[DFT-PBEsol] ordered Al1.5Ga0.5S2Te (space group Cm): volume = 25 Å³ per atom
[DFT-PBEsol] Hf3GaN2 (space group Immm): formation energy = -1.1 eV per atom
[DFT-PBEsol] TiZr3S5Se3 (space group P3m1) (remark: doubtful: the gap is so narrow that the bands may be crossed or inverted): calculated smallest direct gap = 0.078 eV
[DFT-PBEsol] Cu2Te2Se (space group C2/m), on the lattice of Ag2Te2Se: lowest optical phonon at the zone centre (negative if imaginary) = -87.27 cm⁻¹
[DFT-HSE06] BaAg5 (space group P6/mmm): volume = 24 Å³ per atom; vs lab value: volume 21.94 Å³/atom (diffraction)
[r2SCAN+D3(BJ)] ordered Cs0.5Rb0.5Ga0.5In0.5O2 (space group P2/m): electron effective mass = 0.31 electron masses
[HISS] PbGe5 (space group P-4m2): density of states within about 0.4 eV of the Fermi level = 0.036 states/eV per atom
[DFT-r2SCAN] ordered AlP0.5As0.25Sb0.25 (space group R3m): formation energy = -0.5 eV per atom
[SevenNet-l3i5 (machine-learned potential)] TaW3Ni2 (space group Fmm2) (remark: without LO-TO splitting): highest zone-center phonon = 332 cm⁻¹
[SevenNet-l3i5 (machine-learned potential)] ZnZr3 (space group Pmmn) (remark: without LO-TO splitting): highest zone-center phonon = 174 cm⁻¹
[RPA@r2SCAN] Li2GaScO4 (space group I-4): formation energy = -2.6 eV per atom
[vdW-DF3-opt2] TiAu3 (space group P4/mmm): volume = 17 Å³ per atom